First-principles data

Calculations on Pt₂CuZn in P4/mmm with r²SCAN yield a volumetric mass density of 15.62 g/cm^3, a mean nearest-neighbor separation of 2.647 Å, a lattice parameter a of 3.971 Å, a lattice parameter c of 3.500 Å and an average of the 12 shortest interatomic distances from the Zn site of 2.700 Å.
With r2SCANh, we obtain for KGaGeSeS₃ in P1 a calculated minimum direct band gap of 3.452 eV.
Calculations on Cd₂AlPO₂ in Cmc2₁ with MACE-MPA-0 (machine-learned potential) yield a K0 of 93 GPa.
Calculations on CsKH₂S₂ in Pm (+1% equibiaxial strain in (100)) with r²SCAN (remark: without LO-TO splitting) yield a highest-frequency Γ mode without LO–TO splitting of 2659 1/cm.
With HSE, we obtain for Cu4HgO5 in I4/m (remark: doubtful: the run may have ended in a false, metastable or unconverged electronic or spin state) an electronic DOS in a window of about ±0.2 eV centered on the Fermi energy of 0.400 states/eV per atom.
With HSE, we obtain for MgO (magnesium oxide) in R3m a calculated Eg of 5.21 eV. In experiments on MgO (Fm-3m), the band gap is 7.8 eV (direct).
Calculations on Au₃Cu in Pm3̄m with WC yield an electronic DOS in a window of about ±0.4 eV centered on the Fermi energy of 0.285 states/eV per atom.
With r2SCAN+D3(BJ), we obtain for La₃H₃I₂ClBr₃ in Cm (remark: doubtful) a me* of 2.65 m0.
With LAK, we obtain for PbCd₃Se₄ in I4̄2m a reciprocal of the direction-averaged inverse hole effective mass of 0.911 m0.
Calculations on Cd₃HgSn₄S₄ in Cm with HSE yield a calculated Eg of 0.00 eV.
With HSE12s, we obtain for Sc3InN4 in Pm-3m (at 5 GPa) a calculated minimum direct band gap of 1.943 eV.
With HSEsol, we obtain for SnSiGe2 in Pmm2 (at 3 GPa) an atomic volume of 23.4 Å³ per atom.
With r²SCAN, we obtain for Cd₂YBiO₆ in R3 a reciprocal of the direction-averaged inverse hole effective mass of 3.446 m0.
Calculations on Ti6ZnGa in Pm-3 with r²SCAN yield a room-temperature resistivity of 44.8 micro-ohm cm.
With HSE, we obtain for CuAlCl4 in I-4 a calculated minimum direct band gap of 4.692 eV. Experiment gives CuAlCl4 (P-42c) an optical gap of 4.39 eV (powder, diffuse reflectance).
With r²SCAN, we obtain for Mg₃GeN in Pm3̄m an atomic volume of 15.2 Å³ per atom.